DFT results

crystal  system  functional  volume [Å³ per atom]  observed
sinoite (disilicon dinitride oxide)  (100)-plane biaxial strain: -1.6%  PET-MAD-S 1.6 (machine-learned potential)  11.6  unstrained Si2N2O (Cmc21): volume = 11.81 Å³/atom (diffraction)